First-principles data

YGaO3 (Imma, No. 74); SevenNet-0+D3(BJ) (machine-learned potential); heat of formation: -2.79 eV atom⁻¹
Fe6Ga2N (P4/mmm, No. 123), under biaxial strain of +0.8% in the (001) plane; HSE06; net magnetic moment μ: 1.74 μB per atom
HfTiMo2Si8 (P2, No. 3); r²SCAN; mass per unit volume: 6.275 g/cc; average nearest-neighbor distance: 2.526 Å; a: 4.730 Å; b-axis lattice constant: 8.368 Å; unit cell dimension c: 4.900 Å; lattice angle β of the conventional cell: 118.7 degrees
TiSn3S8 (P3m1, No. 156); MVS; hole effective mass mh* harmonically averaged over directions: 1.538 m_0
1T-PdSe2, uniaxial strain ε = -2.4% along [0001]; MACE-MPA-0 (machine-learned potential); volume per atom: 20.1 Å^3/atom [measured: unstrained PdSe2 (Pbca): volume 21.20 Å³/atom (diffraction)]
WSnS2Se2 (P-3m1); r²SCAN+rVV10; heat of formation: -0.41 eV atom⁻¹
ZrNbPt2Pd4 (P4/mmm, No. 123); SevenNet-0 (machine-learned potential); bulk elastic modulus: 203 GPa
C16H48Ge4Ga2P2 (P-1, No. 2); r²SCAN+rVV10; calculated minimum vertical band gap: 4.331 eV
Ba2Ag2ZrSe4S (Cm, No. 8); r²SCAN; heat of formation: -1.50 eV atom⁻¹
Sc5PSe4 (I4/m, No. 87); SevenNet-l3i5 (machine-learned potential); bulk elastic modulus: 90 GPa
Bi2WO6 (Aea2), +2% biaxial strain in the (100) plane, other dimensions held; MACE-MPA-0 (machine-learned potential); E_strained − E_unstrained: 4.659 meV per atom; mean in-plane normal stress in the tension-positive convention: 2.378 GPa
Hf4TiS4Se6 (P3m1, No. 156); r²SCAN+rVV10; calculated bandgap: 0.17 eV
RbPbRhF6 (F-43m, No. 216), under an applied pressure of 6 GPa; LDA; volume per atom: 12.6 Å^3/atom
RbTaH6 (Pmmm), at 2.5 GPa; optB88-vdW; N(E) within ~0.2 eV of EF: 0.255 states/eV per atom
Mg4ZnSSe4 (P1, No. 1), uniaxial strain ε = -1% along [001]; BLYP; me*: 0.20 m_0
Cu2MnSnS4 (Fmm2, No. 42); HSE06; hole effective mass mh* harmonically averaged over directions: 0.489 m_0; maximum site-projected spin moment: 4.463 μ_B [measured: Cu2MnSnS4 (I-42m): ordered moment 4.28 μB (single crystal, for Mn, 2 K, single-crystal neutron diffraction)]